tetragonal PdMn (P4/mmm, no. 123) was studied in PBEsol+SOC (remark: not the ground state), where its maximum local spin moment equals 3.842 Bohr magnetons and its maximum magnitude of the site-projected orbital moment equals 0.029 Bohr magnetons. In the lab, PdMn (CuAuI type, P4/mmm) shows an ordered moment of 4.4 μB (for Mn, 298 K, neutron diffraction).
Within N12-SX, tetragonal MnLaNP (P4/nmm, no. 129) is found to have a maximum local spin moment of 1.774 Bohr magnetons.
monoclinic PdMnSeS3 (Cm, no. 8) was studied in PBEsol+SOC, where its maximum local spin moment equals 2.812 Bohr magnetons and its maximum magnitude of the site-projected orbital moment equals 0.008 Bohr magnetons.
Within DFT-LDA, tetragonal ordered MnSe0.2Te0.8 (I-4m2, no. 119) (using the Cd5SeTe4 cell parameters) is found to have a maximum local spin moment of 4.892 Bohr magnetons.
Within LDA+U, tetragonal MnAg2SiS4 (I-42m, no. 121) (up-up-down spin configuration) is found to have a maximum local spin moment of 4.445 Bohr magnetons and an energy difference ΔE with respect to the FM-initialised solution of -2.858 meV per Mn atom.
triclinic C14H16Cu2N8S4 (P-1, no. 2) was studied in PBEsol+SOC, where its maximum local spin moment equals 0.418 Bohr magnetons and its maximum magnitude of the site-projected orbital moment equals 0.020 Bohr magnetons.
Within DFT (PBEsol), trigonal VMnInF6 (P-31c, no. 163) is found to have a maximum local spin moment of 4.524 Bohr magnetons and a ΔE relative to the P312 configuration of -0.286 meV atom⁻¹.
C6H15Cl3CuN2O (Pna21) (at 1.5 GPa) was studied in rVV10, where its maximum local spin moment equals 0.558 Bohr magnetons.
Within hybrid DFT (HSE06), cubic URb2Br6 (Fm-3m, no. 225) is found to have a maximum local spin moment of 1.946 Bohr magnetons.
rhombohedral HoLiO2 (R-3m, no. 166) was studied in DFT (r2SCAN), where its maximum local spin moment equals 3.899 Bohr magnetons.
Within hybrid DFT (HSE06), Na2Co2TeO6 (C2/m) is found to have a maximum local spin moment of 2.690 Bohr magnetons. As measured, Na2Co2TeO6 (C2/m) has an ordered moment of 1.83 μB (for Co, 1.6 K, neutron powder diffraction).
alpha-NiMoO4 (C2/m) (+1.6% biaxial strain in the (100) plane) was studied in PBEsol+SOC, where its maximum local spin moment equals 1.532 Bohr magnetons and its maximum magnitude of the site-projected orbital moment equals 0.157 Bohr magnetons. As measured, unstrained NiMoO4 (C2/m) has an ordered moment of 1.62 μB (for Ni, 1.5 K, neutron powder diffraction).